{"compound": "Na1 Ni6 Si1 Sr4 Zn2", "space_group": "P-3m1", "method": "r2SCAN+rVV10", "volume [Å3/atom]": 22.9}
{"compound": "Ba3Pd2 intermetallic", "space_group": "P6_3/mmc", "method": "DFT (PBEsol)", "volume [Å3/atom]": 33.9}
{"compound": "Hg1 O3 Te1", "space_group": "P-1", "method": "r2SCAN meta-GGA", "volume [Å3/atom]": 15.9}
{"compound": "Si15AsSe16S16", "space_group": "P1", "method": "vdW-DF3-opt2", "volume [Å3/atom]": 24.6}
{"compound": "hafnium lead boride (Hf4PbB7)", "space_group": "P-6m2", "method": "r2SCAN meta-GGA", "volume [Å3/atom]": 11.9}
{"compound": "Hf5C4Bi3", "space_group": "C2/m", "method": "r2SCAN meta-GGA", "volume [Å3/atom]": 18.8}
{"compound": "rubidium zirconium nitride (RbZr4N5)", "space_group": "R-3m", "method": "r2SCAN+rVV10", "volume [Å3/atom]": 13.6}
{"compound": "YPt", "space_group": "P63/mmc", "method": "DFT (PBEsol)", "volume [Å3/atom]": 22.9}
{"compound": "lithium nickel aluminum bromide (LiNiAlBr6)", "space_group": "P312", "method": "r2SCAN meta-GGA", "volume [Å3/atom]": 24.6}
{"compound": "ordered CaGa1.75Al0.25O4", "space_group": "Pmn2_1", "method": "r2SCAN meta-GGA", "volume [Å3/atom]": 10.2}
{"compound": "Cl1 Nb1 S3 Se2 W2", "space_group": "R3m", "method": "r2SCAN+rVV10", "volume [Å3/atom]": 19.3}
{"compound": "Ba3 Bi2 Ir1 O10 Rh1 Sr1", "space_group": "C2", "method": "r2SCAN meta-GGA", "volume [Å3/atom]": 16.0}
{"compound": "Al4 Ge3 O12", "space_group": "P2_12_12", "method": "r2SCAN meta-GGA", "volume [Å3/atom]": 9.7}
{"compound": "ordered Sr8AuZr1.5Ti5.5O24", "space_group": "P1", "method": "r2SCANh", "volume [Å3/atom]": 12.4}
{"compound": "rubidium magnesium gold arsenide (Rb2MgAuAs)", "space_group": "Cmcm", "method": "r2SCAN meta-GGA", "volume [Å3/atom]": 31.6}
{"compound": "lithium strontium ruthenium silicide (Li2SrRuSi)", "space_group": "P4/nmm", "method": "r2SCAN meta-GGA", "volume [Å3/atom]": 22.6}
{"compound": "stannite Cu2CdGeSe4", "space_group": "I-42m", "method": "r2SCAN meta-GGA", "volume [Å3/atom]": 23.1}
{"compound": "gallium aluminum phosphide (GaAl2P3)", "space_group": "Cmc2_1", "method": "r2SCAN+rVV10", "volume [Å3/atom]": 20.3}
{"compound": "cadmium gallium selenide (CdGa2Se4)", "space_group": "C222_1", "method": "r2SCAN+rVV10", "volume [Å3/atom]": 26.0, "observed": "CdGa2Se4 (I-4): volume = 25.28 Å³/atom (diffraction)"}
{"compound": "As32 Ge8 Si8 Sn1 Zn15", "space_group": "P-4", "method": "r2SCANh", "volume [Å3/atom]": 22.3}
{"compound": "Zr5Cu16Zn3 intermetallic", "space_group": "P-43m", "method": "r2SCAN meta-GGA", "volume [Å3/atom]": 14.0}
{"compound": "Ag6 As6 Gd1 Li1 O24 Sr4", "space_group": "P-1", "method": "r2SCAN meta-GGA", "volume [Å3/atom]": 14.6}
{"compound": "Sn4TeS3", "space_group": "R3", "method": "r2SCAN+rVV10", "volume [Å3/atom]": 28.7}
{"compound": "strontium lanthanum titanium nitride (SrLaTiN3)", "space_group": "C2/c", "method": "r2SCAN meta-GGA", "volume [Å3/atom]": 16.6}
{"compound": "Ge1 Mo6 N2 Zn3", "space_group": "R32", "method": "r2SCAN meta-GGA", "volume [Å3/atom]": 13.0}
{"compound": "indium zirconium nitride (In6Zr9N13)", "space_group": "R3m", "method": "r2SCAN meta-GGA", "volume [Å3/atom]": 15.3}
{"compound": "B2 Ba2 Ca1 N4", "space_group": "R-3m", "method": "r2SCAN+rVV10", "volume [Å3/atom]": 16.8}
{"compound": "Cu1 Ge2 La1 N2 Ni1 Sr1", "space_group": "Pmm2", "method": "DFT (PBEsol)", "volume [Å3/atom]": 16.0}
{"compound": "titanium molybdenum nitride (TiMoN2)", "space_group": "P6_3/mmc", "method": "r2SCAN meta-GGA", "volume [Å3/atom]": 9.7}
{"compound": "lanthanum nickel oxide (La4Ni3O10)", "space_group": "Cmce", "method": "r2SCAN meta-GGA", "volume [Å3/atom]": 12.2, "observed": "volume = 12.16 Å³/atom (diffraction)"}
{"compound": "Ba4 Cu1 F4 Na3 Te4", "space_group": "P-42m", "method": "r2SCAN+rVV10", "volume [Å3/atom]": 25.9}
{"compound": "actinium aluminum nitride (AcAlN2)", "space_group": "P2_1/c", "method": "r2SCAN meta-GGA", "volume [Å3/atom]": 15.7}